Calculated properties

Crystal & Space group & Case & observed & Method & Result \\
\hline
ordered GeS$_{0.5}$Se$_{0.5}$ & Pmc2$_{1}$ & two-dimensional crystal, 1 layer & GeS0.5Se0.5 (alloy, Pnma): ionisation energy = 5.6 eV (XPS) & HSE06@PBE & E$_{vac}$ − E$_{VBM}$ 5.09 eV \\
In$_{2}$PBr & Pmn2$_{1}$ & two-dimensional crystal, 1 layer & - & PBE+D3(BJ) & cleavage energy E$_{cl}$ 0.20 J m⁻² \\